First-principles data

r2SCAN run on fluorite-type LuH₂ (space group Fm-3m, No. 225), (110) biaxial strain, ε = +0.75% finished: volume = 10.5 Å³/atom; vs lab value: unstrained LuH2 (Fm-3m): volume 10.62 Å³/atom (diffraction)
GFN1-xTB (tight binding) run on In1 P1 (space group P-6m2, No. 187) finished: volume = 20.7 Å³/atom; vs lab value: In1 P1 (F-43m): volume 25.27 Å³/atom (diffraction)
revPBE+D3(BJ) run on Sb8 Te9 (space group R-3m, No. 166), -2% [11-20] uniaxial strain finished: volume = 30.5 Å³/atom; vs lab value: unstrained Sb8 Te9 (R-3m): volume 31.85 Å³/atom (293 K, diffraction)
MEAM (force field) run on bcc Co finished: volume = 11.1 Å³/atom; vs lab value: Co (Fm-3m): volume 11.13 Å³/atom (291 K, diffraction)
r2SCAN run on Al2 As4 In1 Y1 (space group P4/mmm, No. 123) finished: volume = 21.5 Å³/atom
PBEsol run on Ca1 Sr1 (space group Pm-3m, No. 221) finished: volume = 45.5 Å³/atom
PBE run on LiMgPdSn (space group F-43m) finished: volume = 17.3 Å³/atom; vs lab value: volume 16.54 Å³/atom (diffraction)
r2SCAN run on Br10 Cl1 I1 Rb12 (space group C2/m, No. 12) finished: volume = 35.5 Å³/atom
r2SCAN run on Cl6 Cu1 K2 Pb1 (space group Fm-3m, No. 225) finished: volume = 27.5 Å³/atom
PET-MAD-S 1.6 (machine-learned potential) run on S4 Ti1 W1 (space group Imma, No. 74), at 15 GPa finished: volume = 15.8 Å³/atom
PBEsol run on In1 Sb1 (space group P4/mmm, No. 123), at 0.5 GPa finished: volume = 27.8 Å³/atom; vs lab value: In1 Sb1 (F-43m) at ambient pressure: volume 34.12 Å³/atom (diffraction)
PBE run on tetragonal WO₃ (space group P4/nmm, No. 129) finished: volume = 14.3 Å³/atom; vs lab value: volume 13.83 Å³/atom (diffraction)